{"compound": "ZrW2O7", "space_group": "P63, no. 173", "method": "a learned potential, on a structure that the potential relaxed and DFT didn't", "equilibrium volume V_0 from ML force field relaxation only (no DFT relaxation) [Å³/atom]": 12.02, "MLIP formation energy (MLIP-relaxed structure, no DFT relaxation) [eV per atom]": -2.553, "ML-potential decomposition energy (negative if stable, structure relaxed by the potential and not by DFT) [meV per atom]": 97}
{"compound": "BiVO4", "space_group": "Ama2, no. 40", "method": "r²SCANh", "net magnetization [μB/atom]": 0.00}
{"compound": "Ta3Te5", "space_group": "P63/mmc, no. 194", "method": "r²SCAN+rVV10", "E_form [eV per atom]": -0.27}
{"compound": "FeP3N6", "space_group": "P-1, no. 2", "method": "r²SCAN+rVV10", "calculated minimum direct energy gap [eV]": 1.17}
{"compound": "PdGa2O5", "space_group": "P2/m, no. 10", "method": "r²SCAN", "mean atomic volume [Å³/atom]": 11.0}
{"compound": "Hf10Rh4Zn", "space_group": "I4/mmm, no. 139", "method": "r²SCAN", "mean atomic volume [Å³/atom]": 18.8}
{"compound": "MgZrN2", "space_group": "R-3m, no. 166", "method": "r²SCAN+rVV10", "mass per unit volume [g/cm³]": 5.23, "decomposition energy ΔE_d (compound minus competing phases) [meV per atom]": 11, "crystal binding energy relative to isolated atoms [eV per atom]": 6.01}
{"compound": "Al2HfN3", "space_group": "P-3m1", "method": "r²SCAN", "E_form [eV per atom]": -1.43}
{"compound": "Sr2AuGaS4", "space_group": "Pmm2, no. 25", "system": "no spin", "method": "r²SCAN", "mean atomic volume [Å³/atom]": 26.4}
{"compound": "ReMn3Al2Ge2", "space_group": "P-4m2, no. 115", "method": "r²SCAN", "E_form [eV per atom]": -0.09}
{"compound": "B3N3I2", "space_group": "Pc, no. 7", "method": "HSE", "calculated VBM–CBM gap [eV]": 1.55}
{"compound": "Zn2Ga3MoO8", "space_group": "P4322, no. 95", "method": "HSE", "E_form [eV per atom]": -1.82}
{"compound": "Ca2La2O5", "space_group": "P-1", "method": "the learned potential PET-MAD, at its own relaxed structure and not DFT's", "volume after relaxation with a machine learning potential [Å³/atom]": 15.48, "ML-potential energy of formation for structures optimised with the same potential [eV per atom]": -3.399, "machine-learned force field energy above the hull of competing phases at MLFF-optimised geometries [meV per atom]": 81}
{"compound": "θ-Al2O3", "system": "no spin", "method": "r²SCAN+rVV10", "E_form [eV per atom]": -3.34, "experiment": "Al2O3 (rhombohedral, R-3c): formation enthalpy = -1675.7 kJ/mol, or -3.4735 eV/atom (298 K)"}
{"compound": "Ga3O4", "space_group": "Pnnm, no. 58", "method": "r²SCAN", "net magnetization [μB/atom]": 0.00}
{"compound": "Zn3GaN3", "space_group": "Pca21, no. 29", "method": "r²SCAN", "E_form [eV per atom]": -0.17}
{"compound": "CuGa2AsSe2", "space_group": "I-4m2", "method": "r²SCAN", "elastic shear modulus [GPa]": 36, "elastic modulus (E) [GPa]": 92}
{"compound": "Pt2CuHg2", "space_group": "I4/mmm, no. 139", "method": "r²SCAN", "mean atomic volume [Å³/atom]": 17.0}
{"compound": "Ge3O5", "space_group": "P21/c", "method": "r²SCAN+rVV10", "calculated minimum direct energy gap [eV]": 2.57}
{"compound": "RuNb3O10", "space_group": "I4/mmm, no. 139", "method": "r²SCAN", "E_form [eV per atom]": -2.37}
{"compound": "ThScAu2InSn", "space_group": "P-4m2, no. 115", "method": "AFQMC on the volume (against r²SCAN)", "auxiliary-field quantum Monte Carlo correction to the volume [%]": -2.3}
{"compound": "Bi2Sb2Se2S", "space_group": "R-3m, no. 166", "method": "r²SCAN+D4", "net magnetization [μB/atom]": 0.00}
{"compound": "BeO", "space_group": "Fdd2", "method": "DD-r²SCANH", "DD-r²SCANH E_g(min. direct) − E_g(fundamental) [eV]": 0.02}
{"compound": "B2 VFe", "method": "r²SCAN", "maximum local moment m_max [Bohr magnetons]": 2.47, "magnetisation μ_0M [T]": 0.38, "absolute value of the spin polarization at E_F [%]": 33, "experiment": "ordered moment = 0.91 μB (for Fe, ordered alloy, average Fe moment), net moment = 0.41 μB/atom (roughly)"}
{"compound": "NaLiNb2O4", "space_group": "P-3m1, no. 164", "method": "r²SCAN", "elastic shear modulus [GPa]": 110.3, "elastic modulus (E) [GPa]": 270}
{"compound": "CaLa2PtO6", "space_group": "P21/c", "system": "no spin", "method": "r²SCAN", "mass per unit volume [g/cm³]": 7.33, "crystal binding energy relative to isolated atoms [eV per atom]": 6.04}
{"compound": "Li10MnO6", "space_group": "Pnma, no. 62", "method": "r²SCAN+U", "maximum local moment m_max [Bohr magnetons]": 3.88, "magnetisation μ_0M [T]": 0.00, "E(lowest non-FM order) − E(FM) [meV per magnetic atom]": -120.8}
{"compound": "tausonite (SrTiO3)", "method": "derived from r²SCAN and from the RPA on formation and cohesion (on r²SCAN's orbitals)", "absolute difference between the RPA and DFT formation energies [eV per atom]": 0.05}
{"compound": "Nb3SbS6", "space_group": "P6322, no. 182", "method": "r²SCAN+rVV10", "mass per unit volume [g/cm³]": 4.91, "decomposition energy ΔE_d (compound minus competing phases) [meV per atom]": 13, "crystal binding energy relative to isolated atoms [eV per atom]": 5.27}
{"compound": "CuTiSbS4", "space_group": "I-42d, no. 122", "method": "r²SCAN+rVV10", "net magnetization [μB/atom]": 0.00}
{"compound": "K2Si2O5·10H2O", "space_group": "C2, no. 5", "method": "HSE", "calculated VBM–CBM gap [eV]": 6.59}
{"compound": "LiAgFeNbO5", "space_group": "C2, no. 5", "system": "element: Fe", "method": "PBEsol+U+V (U and V by linear response)", "maximum local magnetic moment (PBEsol+U+V) [Bohr magnetons]": 3.66}